formula; space group; method; remark; result; lab value
K2B4O5(OH)4; Pbcn; hybrid DFT (HSE06); -; "computed minimum direct band gap 7.03 eV; computed band gap in the presence of spin-orbit coupling 7.03 eV"; -
RbAg2PO4; I-42m; hybrid DFT (HSE06); -; "computed minimum direct band gap 3.63 eV; computed band gap in the presence of spin-orbit coupling 2.65 eV"; -
Ba2Ho(BO3)2Cl; P21/m; hybrid DFT (HSE06); 4f levels left out; computed minimum direct band gap 5.92 eV; -
wurtzite magnesium telluride; P63mc; GW (G0W0@r2SCAN); -; "computed minimum direct band gap 4.14 eV; VBM quasiparticle weight Z 0.79; CBM quasiparticle weight Z 0.81; computed band gap in the presence of spin-orbit coupling 3.88 eV; computed lowest direct bandgap including spin-orbit interaction 3.88 eV"; band gap = 3.49 eV (β, wurtzite, direct)
C16H10Br2F4N6O2; P-1; hybrid DFT (HSE06); -; "computed minimum direct band gap 4.11 eV; computed band gap in the presence of spin-orbit coupling 3.97 eV"; -
Eu(OH)Br; C2/m; hybrid DFT (HSE06); -; computed minimum direct band gap 2.40 eV; -
ThPa2O6; P-3m1; hybrid DFT (HSE06); -; computed minimum direct band gap 1.55 eV; -
Yb2(SeO4)3; P21/c; hybrid DFT (HSE06); -; computed minimum direct band gap 4.96 eV; -
Ba4CaF10; I4/m; hybrid DFT (HSE06); -; "computed minimum direct band gap 8.78 eV; computed band gap in the presence of spin-orbit coupling 8.70 eV"; -
CuSn(BO3)2; P-1; hybrid DFT (HSE06); -; "computed minimum direct band gap 4.01 eV; computed band gap in the presence of spin-orbit coupling 4.00 eV"; -
LuBiO4; P2/c; hybrid DFT (HSE06); -; "computed minimum direct band gap 2.06 eV; computed band gap in the presence of spin-orbit coupling 2.05 eV; computed lowest direct bandgap including spin-orbit interaction 2.10 eV"; -
Eu2AlSbO7; Imma; hybrid DFT (HSE06); -; computed minimum direct band gap 2.47 eV; -
GdFeO4; I41/amd; hybrid DFT (HSE06); -; computed minimum direct band gap 1.99 eV; -
Ca3Ce2PuN6; C2/m; hybrid DFT (HSE06); -; computed minimum direct band gap 1.74 eV; -
KNaScF5; C2/c; hybrid DFT (HSE06); -; "computed minimum direct band gap 8.78 eV; computed band gap in the presence of spin-orbit coupling 8.77 eV"; -
MgMnGeO4; Imma; hybrid DFT (HSE06); -; computed minimum direct band gap 1.76 eV; -
barium nitridoborate (Ba3B2N4); Immm; hybrid DFT (HSE06); -; "computed minimum direct band gap 2.66 eV; computed band gap in the presence of spin-orbit coupling 2.50 eV"; -
BaCaMgSbAs; Cmc21; GW (G0W0@r2SCAN); -; "computed minimum direct band gap 1.78 eV; VBM quasiparticle weight Z 0.76; CBM quasiparticle weight Z 0.78; computed band gap in the presence of spin-orbit coupling 1.44 eV; computed lowest direct bandgap including spin-orbit interaction 1.72 eV"; -
C6H8Cu2Mo3N6O10; P-1; r2SCAN+rVV10; -; computed minimum direct band gap 1.59 eV; -
NaCu3F7; C2/c; hybrid DFT (HSE06); -; computed minimum direct band gap 4.87 eV; -
fresnoite-type K2V3O8; -; hybrid DFT (HSE06); -; computed minimum direct band gap 2.98 eV; optical gap = 0.5 eV (in the basal plane, ab-plane reflectance with Kramers-Kronig analysis)
Zn4InGaO7; P63/mmc; hybrid DFT (HSE06); -; "computed minimum direct band gap 2.79 eV; computed band gap in the presence of spin-orbit coupling 2.77 eV"; Zn4InGaO7 (amorphous): optical gap = 2.85 eV (298 K, nominal target composition, film Zn content differs, Tauc plot)
NiV2O6·4H2O; C2/c; hybrid DFT (HSE06); -; computed minimum direct band gap 4.01 eV; -
Cs5AuPoO2; P4/mmm; hybrid DFT (HSE06); -; "computed minimum direct band gap 2.15 eV; computed band gap in the presence of spin-orbit coupling 1.91 eV; computed lowest direct bandgap including spin-orbit interaction 1.93 eV"; -